ordered Mg0.5Zn0.5Te in Pmn21 by r2SCAN+rVV10 shifted to the HSE06 gap → n∞ 2.49, clamped-ion dielectric permittivity ε(∞) 6.18, RI at 589 nm 2.68, zero-frequency electronic birefringence Δn(0) 0.029, optical anisotropy Δn (589 nm) 0.041, direct absorption edge (α = 1 μm⁻¹) 2.75 eV
CdZnMnTe3 in Imm2 by r2SCAN+rVV10 shifted to the HSE06 gap → n∞ 2.66, clamped-ion dielectric permittivity ε(∞) 7.07, RI at 589 nm 2.97, zero-frequency electronic birefringence Δn(0) 0.017, optical anisotropy Δn (589 nm) 0.029, direct absorption edge (α = 1 μm⁻¹) 2.34 eV
Li2FeCrO4 (lithium iron chromium oxide) in P-1 by r2SCAN+U shifted to the HSE06 gap → n∞ 2.08, clamped-ion dielectric permittivity ε(∞) 4.32, RI at 589 nm 2.16, zero-frequency electronic birefringence Δn(0) 0.194, optical anisotropy Δn (589 nm) 0.245, Abbe no. 15
Rb2AuF5 (rubidium gold fluoride) in P4/mmm by r2SCAN shifted to the HSE06 gap → n∞ 1.51, clamped-ion dielectric permittivity ε(∞) 2.28, RI at 589 nm 1.53, zero-frequency electronic birefringence Δn(0) 0.108, optical anisotropy Δn (589 nm) 0.119, direct absorption edge (α = 1 μm⁻¹) 5.21 eV
Cs3Ag2PuCl8 (cesium silver plutonium chloride) in C2/m by r2SCAN+rVV10 shifted to the HSE06 gap → n∞ 1.66, clamped-ion dielectric permittivity ε(∞) 2.76, RI at 589 nm 1.68, zero-frequency electronic birefringence Δn(0) 0.038, optical anisotropy Δn (589 nm) 0.040, Abbe no. 43
K2InCl5·H2O in Pnma by r2SCAN shifted to the HSE06 gap → n∞ 1.64, clamped-ion dielectric permittivity ε(∞) 2.69, RI at 589 nm 1.66, zero-frequency electronic birefringence Δn(0) 0.031, optical anisotropy Δn (589 nm) 0.032, Abbe no. 43
orthorhombic Gd2TiO5 by r2SCAN shifted to the HSE06 gap → n∞ 2.07, clamped-ion dielectric permittivity ε(∞) 4.27, RI at 589 nm 2.11, zero-frequency electronic birefringence Δn(0) 0.049, optical anisotropy Δn (589 nm) 0.053, Abbe no. 32
Cs2Rh2NpS6 (cesium rhodium neptunium sulfide) in C2/m by r2SCAN+rVV10 shifted to the HSE06 gap → n∞ 2.65, clamped-ion dielectric permittivity ε(∞) 7.01, RI at 589 nm 2.99, zero-frequency electronic birefringence Δn(0) 0.349, optical anisotropy Δn (589 nm) 0.590, direct absorption edge (α = 1 μm⁻¹) 2.31 eV
CaIrO3-type Fe2O3 by r2SCAN+U shifted to the HSE06 gap → n∞ 2.58, clamped-ion dielectric permittivity ε(∞) 6.65, RI at 589 nm 2.83, zero-frequency electronic birefringence Δn(0) 0.231, optical anisotropy Δn (589 nm) 0.295, direct absorption edge (α = 1 μm⁻¹) 2.77 eV [experiment: Fe2O3 (R-3c): electronic permittivity 6.7 (single crystal, along c, infrared reflectivity); Fe2O3 (hematite, R-3c): refractive index 3.22 (at 589 nm), size of the birefringence 0.28 (at 589 nm, uniaxial negative)]
YAtCl2 in C2/m by r2SCAN+rVV10 shifted to the HSE06 gap → n∞ 1.93, clamped-ion dielectric permittivity ε(∞) 3.73, RI at 589 nm 1.99, zero-frequency electronic birefringence Δn(0) 0.124, optical anisotropy Δn (589 nm) 0.150, Abbe no. 20
RbTlCuBr4 in P-1 by r2SCAN+rVV10 shifted to the HSE06 gap → n∞ 2.19, clamped-ion dielectric permittivity ε(∞) 4.77, RI at 589 nm 2.52, zero-frequency electronic birefringence Δn(0) 0.360, optical anisotropy Δn (589 nm) 1.658, direct absorption edge (α = 1 μm⁻¹) 1.67 eV
Cs3TlCl6 (cesium thallium chloride) in P21/c by r2SCAN+rVV10 shifted to the HSE06 gap → n∞ 1.70, clamped-ion dielectric permittivity ε(∞) 2.88, RI at 589 nm 1.73, zero-frequency electronic birefringence Δn(0) 0.009, optical anisotropy Δn (589 nm) 0.009, Abbe no. 26
SnIrTe (tin iridium telluride) in P21 by r2SCAN shifted to the HSE06 gap → n∞ 4.34, clamped-ion dielectric permittivity ε(∞) 18.8, RI at 589 nm 4.71, zero-frequency electronic birefringence Δn(0) 0.129, optical anisotropy Δn (589 nm) 0.230, direct absorption edge (α = 1 μm⁻¹) 1.20 eV
Fr2NaCeI6 (francium sodium cerium iodide) in Fm-3m by r2SCAN+U shifted to the HSE06 gap → n∞ 1.75, clamped-ion dielectric permittivity ε(∞) 3.08, RI at 589 nm 1.79, Abbe no. 34, direct absorption edge (α = 1 μm⁻¹) 4.82 eV, theoretical excess of the optical onset over the energy gap 0.61 eV
CsGaCr2O8 in P-3m1 by r2SCAN shifted to the HSE06 gap → n∞ 1.94, clamped-ion dielectric permittivity ε(∞) 3.77, RI at 589 nm 2.02, zero-frequency electronic birefringence Δn(0) 0.012, optical anisotropy Δn (589 nm) 0.008, Abbe no. 16
NaInP2O7 in P21/c by r2SCAN shifted to the HSE06 gap → n∞ 1.60, clamped-ion dielectric permittivity ε(∞) 2.56, RI at 589 nm 1.61, zero-frequency electronic birefringence Δn(0) 0.019, optical anisotropy Δn (589 nm) 0.020, Abbe no. 72